Within PBE+U, tetragonal TiVO4 (space group I-4m2, No. 119) (+0.5% uniaxial strain along [001]) is found to have a magnetic moment of 0.17 μB per atom. When GaN (P63mc) is measured, the formation enthalpy is -37.7 kcal/mol (N2 equilibrium pressure). Within PET-OMat-S (machine-learned potential), zinc-blende GaN is found to have a formation energy of -0.52 eV per atom. Experiment gives Os (P63/mmc) a shear modulus of 275.2 GPa (single crystal, Hill average of measured single-crystal constants), a Young's modulus of 620 GPa (hexagonal, 298 K), a C11 of 749.5 GPa (single crystal, 300 K) and a C12 of 229.9 GPa (single crystal, 300 K). Os (space group P63/mmc) was studied in DFT-PBE, where its density of states within about 0.2 eV of the Fermi level equals 0.602 states/eV per atom, its mean Fermi velocity equals 7.797 10⁵ m/s, its shear modulus (Hill average) equals 271.6 GPa, its Young's modulus (Hill average) equals 669.6 GPa, its elastic constant C11 equals 762.1 GPa and its elastic constant C12 equals 233.0 GPa. tetragonal KPd2As2 (space group P4/mmm, No. 123) was studied in PET-OMat-S (machine-learned potential), where its lowest optical phonon at the zone centre (negative if imaginary) equals 92.63 cm⁻¹. Within DFT-PBE, InGaAlSb3 (space group P3m1) is found to have a volume of 32.6 Å³ per atom. Within MACE-MPA-0 (machine-learned potential), monoclinic CoCu3Al8 (space group C2, No. 5) (remark: without LO-TO splitting) is found to have a highest zone-center phonon of 333 cm⁻¹. A 2D sheet of NiO8F2 was studied in DFT-PBEsol, where its magnetic moment equals 0.18 μB per atom. Within DFT-PBEsol, tetragonal Li2VNbO6 (space group P4/m, No. 83) (on the lattice of Li2TaNbO6) (remark: doubtful) is found to have a hole mass (harmonic mean over directions) of 1.827 m_e. hexagonal MoAl5 (space group P6_322, No. 182) (+2% uniaxial strain along [0001], other dimensions held) was studied in DFT-r2SCAN, where its mean distance to the nearest neighbour equals 2.772 Å, its shortest distance from Mo to its first shell of neighbours equals 2.769 Å and its longest distance from Mo to its first shell of neighbours equals 2.811 Å. In2Al4NP5 (space group Cm) (+1.5% uniaxial strain along [100]) was studied in DFT-r2SCAN, where its volume equals 20.3 Å³ per atom. In experiments on CdS (P63mc), the density is 4.82 g/cm³ (hexagonal, 298 K) and a = 4.135 Å (300 K). Within DFT-r2SCAN, wurtzite CdS is found to have a density of 4.699 g/cm³, a mean distance to the nearest neighbour of 2.548 Å, a lattice constant a of 4.171 Å, a lattice constant c of 6.778 Å and a mean distance from the S site to its 4 nearest neighbours of 2.550 Å. Within DFT (LDA), tetragonal Fe2PtMn9 (space group P4/mmm, No. 123) (-3% uniaxial strain along [100]) is found to have a volume of 10.3 Å³ per atom.